| Compound | Symmetry | Theory | Result | measured |
|---|---|---|---|---|
| Co | Fm-3m | PBEsol | elastic constant C12 196.0 GPa; elastic constant C44 160.3 GPa; largest on-site spin moment 1.607 μB; Hill-averaged Poisson ratio 0.298; polycrystalline P-wave velocity 6.445 km s⁻¹; v_t (polycrystal) 3.459 km s⁻¹ | C12 160 GPa (298 K), C44 92 GPa (298 K), Poisson's ratio 0.337 (β (fcc), 298 K); Co (P63/mmc): longitudinal speed of sound 5.73 km/s (polycrystal), transverse speed of sound 3.04 km/s (polycrystal); Co (cubic close-packed (fcc), nanocrystalline, Fm-3m): ordered moment 1.8 μB (film, 21.6 nm, for Co, 300 K, SQUID magnetometry) |
| fcc Ni | - | PBE | elastic constant C12 157.0 GPa; elastic constant C44 128.1 GPa; largest on-site spin moment 0.675 μB | C12 154.9 GPa (fcc, 298 K), C44 123.5 GPa (fcc, single crystal, 300 K), ordered moment 0.6 μB (for Ni, reduced to saturation at 0 K) |
| bcc Fe | - | PBE | elastic constant C12 150.6 GPa; elastic constant C44 105.8 GPa; largest on-site spin moment 2.206 μB | C12 135.44 GPa (single crystal, 300 K), C44 117 GPa (bcc), ordered moment 2.22 μB (bcc, for Fe, polarised neutron diffraction) |